1. In5MgSc6 in Immm: DFT-r2SCAN volume 22 Å³ per atom
2. Pt2Pd8Mg in C2/m: DFT-r2SCAN volume 15 Å³ per atom
3. Zn5PdLa6 in Cmmm: DFT-r2SCAN volume 26 Å³ per atom
4. FeNd4OS6 in P63mc: DFT-r2SCAN volume 21 Å³ per atom
5. K2TlSnBr6 in P21/c: r2SCAN+rVV10 volume 34 Å³ per atom
6. SnCuDy in P63/mmc: DFT-r2SCAN volume 22 Å³ per atom
7. Y2FeRuSi2 in P-4m2: DFT-r2SCAN volume 19 Å³ per atom
8. ZnNi4Nb in F-43m: DFT-r2SCAN volume 12 Å³ per atom
9. AlPt5Ti4 in P4/mmm: DFT-r2SCAN volume 16 Å³ per atom
10. SmRbGeS4 in P21/m: r2SCAN+rVV10 volume 26 Å³ per atom
11. TmNaRb2Cl6 in Fm-3m: r2SCAN+rVV10 volume 29 Å³ per atom; vs observed: TmNaRb2Cl6 (P4/nbm): volume 29.38 Å³/atom (diffraction)
12. Ir2Ta2Mg in P4/mbm: DFT-r2SCAN volume 17 Å³ per atom
13. Au4AgCa3 in P4/mmm: DFT-r2SCAN volume 22 Å³ per atom
14. V3Zr2Si in P63/mmc: DFT-r2SCAN volume 17 Å³ per atom
15. PuAuTlTe3 in Cmcm: r2SCAN+rVV10 volume 31 Å³ per atom
16. Sc8Te in I4/mmm: DFT-r2SCAN volume 24 Å³ per atom